First-principles data

| formula | space group | functional | remark | bulk modulus B [GPa] | experiment |
|---|---|---|---|---|---|
| YGG (Y₃Ga₅O₁₂) | - | r2SCAN+rVV10 | - | 180 | bulk modulus 175 GPa (garnet, single crystal, from measured elastic constants, Brillouin scattering) |
| pyrite FeS2 | Pa-3 | PBEsol, Reuss's bound at 300 K, on the crystal relaxed again in that | - | 176 | bulk modulus 143 GPa (pyrite, from single-crystal elastic constants) |
| BaB₆ | Pm-3m | HSEsol | - | 156 | - |
| 2H-SnS₂ | P-3m1 | rev-vdW-DF2, under hydrostatic pressure | - | 25 | bulk modulus 27.9 GPa |
| Cs₂W₃O₉(TeO₃) | P6₃ | PBE+U | - | 47 | - |
| rock-salt EuS | - | PBE | - | 52 | bulk modulus 61.5 GPa (NaCl-type (B1), X-ray diffraction under pressure) |
| α-SnSe | Pnma | revPBE | - | 14 | bulk modulus 31.1 GPa (alpha-SnSe, GeS type, orthorhombic Pnma, synchrotron powder XRD in DAC) |
| Tl₃AsSe₃ | R3m | BLYP, Reuss's bound, as under hydrostatic pressure | it relaxed far from the starting structure | 2 | - |
| cubic KMnF₃ | - | r2SCAN0 | - | 74 | bulk modulus 63.22 GPa (perovskite, single crystal, 298 K, isothermal, ultrasonic pulse) |
| LiSrAlF₆ | P-31c | r2SCAN0 | - | 68 | - |
| xenotime TmPO₄ | - | PBEsol, Reuss's bound at 300 K, on the crystal relaxed again in that | - | 148 | bulk modulus 135 GPa (zircon, high-pressure powder XRD) |
| Bi₄Ge₃O₁₂ | I-43d | vdW-DF2 | - | 50 | - |
| ordered chalcopyrite ZnSnP₂ | - | vdW-DF-cx | - | 71 | bulk modulus 69.4 GPa (chalcopyrite, 298 K) |
| fcc Sr | - | LAK | - | 12 | bulk modulus 12.4 GPa (quoted experiment) |
| rock-salt YbP | - | BLYP | - | 60 | bulk modulus 104 GPa (295 K, synchrotron powder X-ray diffraction under pressure) |
| rock-salt CsH | Fm-3m | RPBE | - | 7 | bulk modulus 8 GPa (NaCl structure) |
| orthorhombic perovskite LaGaO₃ | - | BEEF-vdW | - | 148 | bulk modulus 172 GPa (isothermal equation of state from diffraction to 2.2 GPa) |
| benitoite-type BaTiSi₃O₉ | - | B3LYP | - | 115 | bulk modulus 117.9 GPa (benitoite, low-pressure hexagonal, single crystal, single-crystal X-ray diffraction compression) |
| YAG (Y₃Al₅O₁₂) | - | r2SCAN, Reuss's bound at 300 K | - | 180 | bulk modulus 185 GPa (single crystal, 295 K, from measured single-crystal elastic constants) |
| magnesite (MgCO₃) | - | BLYP | - | 99 | bulk modulus 103 GPa (calcite structure, powder, 300 K, high-pressure synchrotron XRD) |
| hercynite (FeAl₂O₄) | - | LDA | - | 213 | bulk modulus 210.3 GPa (spinel, 298 K, adiabatic, ultrasonic pulse) |
| Li₂GeO₃ | Cmc2₁ | rev-vdW-DF2 | - | 72 | - |
| cubic SrTiO3 | Pm-3m | LDA | - | 202 | bulk modulus 174.1 GPa (perovskite, cubic, 298 K, adiabatic, from single-crystal elastic constants, ultrasonic pulse) |
| perovskite KNiF₃ | Pm-3m | r2SCAN0 | - | 93 | bulk modulus 85 GPa (from the measured elastic constants of Rousseau et al. 1974) |
| corundum-type V₂O₃ | R-3c | vdW-DF2 | - | 190 | bulk modulus 173.5 GPa |
| rock-salt HfC | - | r2SCAN | - | 253 | bulk modulus 241 GPa (298 K) |
| cubic SrCl₂ | - | revPBE | - | 29 | bulk modulus 37.04 GPa (fluorite, single crystal, 300 K, isothermal, resonance) |
| TbPO₄ | I4₁/amd | SCAN, Reuss's bound, as under hydrostatic pressure | - | 146 | - |
| cubic NiO | - | r2SCAN+D3 | D3 may have made this false | 235 | bulk modulus 189 GPa |
| CsCl-type RuAl | - | MS2 | - | 222 | bulk modulus 208 GPa (polycrystal, experimental column of Table 8) |
| cubic BAs | F-43m | PET-MAD, Reuss's bound at 300 K, on a structure that the potential relaxed and DFT didn't | - | 124 | bulk modulus 148 GPa (zinc blende) |
| NaMgF₃ | Pnma | PBEsol | - | 72 | bulk modulus 75.6 GPa (single crystal, Brillouin scattering) |